Calculated properties

With r²SCAN+rVV10, we obtain for orthorhombic CsNb2Cl7 (Fdd2, orthorhombic) an E_f of -1.8 eV per atom.
Calculations on monoclinic Eu2ScTaO6 (P21/c, monoclinic) with PBE yield an E_f of -3.2 eV per atom.
With r2SCAN, we obtain for hexagonal La5Ni24Rh2Ir6 (P6/mmm, hexagonal) an E_f of -0.3 eV per atom.
Calculations on trigonal CsAu3Te2 (P-3m1, trigonal) with HSEsol yield an E_f of -0.4 eV per atom.
With r²SCAN+U+rVV10, we obtain for monoclinic Pd3Mo2Cl12 (P2/m, monoclinic) an E_f of -0.9 eV per atom.
Calculations on orthorhombic NaBC2O6 (C2221, orthorhombic) with r2SCAN yield an E_f of -1.8 eV per atom.
With PBE, we obtain for tetragonal K2BaSnSe4 (I-42d, tetragonal) an E_f of -1.2 eV per atom.
With r2SCAN, we obtain for monoclinic MoCrB8 (P2/m, monoclinic) an E_f of -0.2 eV per atom.
Calculations on orthorhombic HgIBr (Pca21, orthorhombic) with r²SCAN+D4 yield an E_f of -0.4 eV per atom.
Calculations on orthorhombic LiEuSb (Pnma, orthorhombic) with r2SCAN yield an E_f of -1.1 eV per atom.
With r²SCAN+rVV10, we obtain for Ba(OH)2 (P63mc) an E_f of -1.9 eV per atom. Measurements on Ba(OH)2 (phase not stated) find a formation enthalpy of -944.7 kJ/mol (298 K).
With r²SCAN+U, we obtain for orthorhombic MnO (Pmn21, orthorhombic) an E_f of -1.9 eV per atom. Experiment gives MnO (Fm-3m) a formation enthalpy of -385.2 kJ/mol (powder, tabulated thermochemical value).
With r²SCAN+rVV10, we obtain for tetragonal CsRbPd2F6 (P4/mmm, tetragonal) an E_f of -2.2 eV per atom.
Calculations on tetragonal La2FeMoO8 (I-4, tetragonal) with r²SCAN+U yield an E_f of -2.6 eV per atom.
With r2SCAN, we obtain for orthorhombic KLi2F3 (Immm, orthorhombic) an E_f of -3.1 eV per atom.
With PBE, we obtain for tetragonal Gd2MnO6 (I-42m, tetragonal) an E_f of -2.5 eV per atom.
Calculations on IrPb (P63/mmc) with r2SCAN yield an E_f of 0.2 eV per atom.
Calculations on Ni3Al6Si (R-3m) with PBE yield an E_f of -0.5 eV per atom.
With r2SCAN, we obtain for tetragonal Nb2MoBe2 (P4/mbm, tetragonal) an E_f of -0.2 eV per atom.
Calculations on MgSiO3 ilmenite with r²SCAN+U yield an E_f of -3.0 eV per atom. In experiments on it, the formation enthalpy is -1486.6 kJ/mol (ilmenite, 298.15 K).
Calculations on Tl3Fe2Br2Cl7 (C2/m) with r²SCAN+U+rVV10 yield an E_f of -1.1 eV per atom.
Calculations on hexagonal La3Pd3SnP2 (P63/mmc, hexagonal) with r2SCAN yield an E_f of -1.2 eV per atom.
With r2SCAN, we obtain for tetragonal CsNa4Pt (I4/mcm, tetragonal) an E_f of 0.0 eV per atom.
Calculations on tetragonal Bi2CuO4 (I4cm, tetragonal) with r2SCAN yield an E_f of -1.1 eV per atom.